Hf2S in P63/mmc, +1% biaxial strain in the (11-20) plane by PBE -> strain normal to the (11-20) plane -0.842 %
monoclinic double perovskite Lu₂MnNiO₆ by PBE+U -> volume 10.7 Å³/atom
orthorhombic ordered Sc₀.₆₂₅In₀.₃₇₅N in Pmm2, +1.6% uniaxial strain parallel to [010] by PBE -> longest distance from N to its first shell of neighbours 2.398 Å, mean transverse strain -0.439 %
tetragonal O₆SnSr₂Zr in P4/mmm, at 9 GPa by PBE -> lattice constant a 4.080 Å, lattice constant c 8.099 Å, density 5.925 g/cm³, mean distance to the nearest neighbour 2.192 Å, shortest distance from Sn to its first shell of neighbours 2.004 Å, longest distance from Sn to its first shell of neighbours 2.040 Å
BaAl2HfO6 in P21/m by PBE -> hole mass (harmonic mean over directions) 1.462 m_e
CdZnS2 in P3m1, -1.2% biaxial strain in the (10-10) plane by PBE -> hole mass (harmonic mean over directions) 0.490 m_e, energy relative to the unstrained cell 2.356 meV/atom, mean in-plane stress, positive in tension -1.218 GPa
monoclinic AsIn₃PSb in Cm by PET-OMat-S (machine-learned potential) (remark: without LO-TO splitting) -> highest zone-center phonon frequency 287 cm-1
cubic BaO₃Zr in Pm3̄m, +2.25% uniaxial strain parallel to [001] by PBEsol+SOC -> theoretical band gap 3.00 eV; vs measured: unstrained BaO3Zr (cubic perovskite, Pm-3m): band gap = 5.3 eV
rhombohedral ordered Mg₀.₂Zn₀.₈S₀.₆Se₀.₄ in R3m by PBEsol -> hole mass (harmonic mean over directions) 0.355 m_e
IPW, 2D sheet, isotropic in-plane strain of +1.5% by MACE-MPA-0 (machine-learned potential) -> lowest optical phonon at the zone centre (negative if imaginary) 92.58 cm⁻¹
ScAlN2 in P3m1, at 16 GPa by GW (G₀W₀@PBEsol) -> theoretical smallest direct gap 3.202 eV
tetragonal CuLi₂NaSe₄Zr in P4̄2m by HSE06 -> theoretical band gap 3.10 eV
orthorhombic CGe₃HfSi₃ in Pmm2 by PET-OMAD-S (machine-learned potential) -> volume 19.3 Å³/atom
rhombohedral C₃Nb₂SiTa₂ in R3m, -0.75% uniaxial strain parallel to [0001] by MACE-MPA-0 (machine-learned potential) -> volume 12.7 Å³/atom
CsInClBr in P4mm by MACE-MPA-0 (machine-learned potential) -> volume 35.5 Å³/atom
orthorhombic Ge₂Nb in Fddd by MACE-MPA-0 (machine-learned potential) -> bulk modulus 181 GPa
ilmenite-type GeO₃Zn in R3̄, -2% uniaxial strain parallel to [11̄00] by PBE+D3(BJ) -> theoretical smallest direct gap 2.175 eV
HfPtNi2Si4 in Pm by SevenNet-l3i5 (machine-learned potential) (remark: doubtful: it relaxed to a cell whose proportions differ from the given one's by over 8%; without LO-TO splitting) -> highest zone-center phonon frequency 442 cm-1
Sn2Sb2Te5 in R3m, +2% biaxial strain in the (0001) plane by rev-vdW-DF2 -> volume 33.9 Å³/atom
monoclinic Al₂As₃BiIn₂ in Pm by PBEsol -> lowest optical phonon at the zone centre (negative if imaginary) 41.97 cm⁻¹
rhombohedral CrO₃Sc in R3c, FM spin arrangement by r2SCAN -> largest spin moment on one atom 2.464 μB; vs measured: CrO3Sc (Pnma): ordered moment = 2.7 μB (for Cr, at 1.5 K, by neutron diffraction, on a powder)
TiAl3-type Ga₃Nb by PBEsol -> lowest optical phonon at the zone centre (negative if imaginary) 90.30 cm⁻¹
trigonal GeSSe in P3m1 by PET-MAD-S 1.6+D3(BJ) (machine-learned potential) -> bulk modulus 41 GPa
Ge2N2O in Cmc21, +1% biaxial strain in the (100) plane by PBE -> lattice constant a 9.391 Å, lattice constant b 5.897 Å, lattice constant c 5.230 Å, density 4.340 g/cm³, mean distance to the nearest neighbour 1.807 Å, shortest distance from Ge to its first shell of neighbours 1.781 Å; vs measured: Ge2N2O (Cmc21): a = 9.312, b = 5.755, c = 5.105 Å (diffraction, on the paper's own axes)